Calculated properties

r2SCAN run on CsCl-type LiAg finished: crystallographic density Dx = 6.14 g/cm^3, formation energy ΔEcp relative to the most competing phases = 11 meV atom⁻¹, cohesive energy = 2.38 eV atom⁻¹, D(EF) = 0.28 per eV per atom; vs lab value: density = 5.99 g/cm³ (CsCl type)
G0W0@r2SCAN run on KInBr2 (Pnma) finished: computed Eg,dir − Eg (G0W0, no excitonic effects) = 0.06 eV
HSE06 run on KLiF₂ (I4₁/amd, No. 141) finished: computed min. direct gap = 8.38 eV, crystallographic density Dx = 2.38 g/cm^3
r2SCAN+rVV10 run on Tl₄InTe₃ (I4/mcm, No. 140) finished: ΔHf = -0.35 eV atom⁻¹
r2SCAN+U run on Cs₂Mn₂V₃O₁₁ (Cm, No. 8) finished: highest magnetic moment on any atom = 3.91 Bohr magnetons, saturation magnetic polarisation Js = 0.00 T, magnetic energy difference ΔE = E_other − EFM (lowest-energy other order) = -3 meV per magnetic atom
r2SCAN's bands with HSE06's correction to the gap (with spin-orbit coupling) run on LiZrRhPb (F-43m), temperature: 300, doping: 20 finished: computed band gap with SOC (negative for band overlap) = 1.52 eV
r2SCAN run on BaSi₂ (P6/mmm, No. 191) finished: volume per atom = 25.2 Å^3/atom; vs lab value: volume = 26.87 Å³/atom (diffraction)
HSEsol run on Ba3SnS5 (I4/mcm) finished: volume per atom = 27.6 Å^3/atom
r2SCAN run on Ti2Be3Ga (R-3m), no spin finished: bulk modulus = 135 GPa
r2SCAN run on Mn₂Ru (Pnma, No. 62) finished: volume per atom = 13.7 Å^3/atom
a fit to the RPA's screening (on r2SCAN's bands) run on Ag₂In₂GeSe₆ (Cc, No. 9) finished: screening wavenumber = 1.20 Å⁻¹
r2SCAN+U run on AgCo₂Cl₆ (C2/m, No. 12) finished: net spin moment = 0.00 Bohr magnetons per atom
r2SCAN+U run on Ni(ClO₂)Cl₂ (Pc, No. 7) finished: volume per atom = 19.6 Å^3/atom
r2SCAN+rVV10 run on ReOCl3 (C2/m) finished: bulk modulus = 35 GPa
DD-r2SCANH run on NaH₂PO₄ (Fdd2, No. 43) finished: computed band-gap energy = 10.31 eV
HSE06 run on Mn3(BO3)2 (Cc) finished: net spin moment = 0.00 Bohr magnetons per atom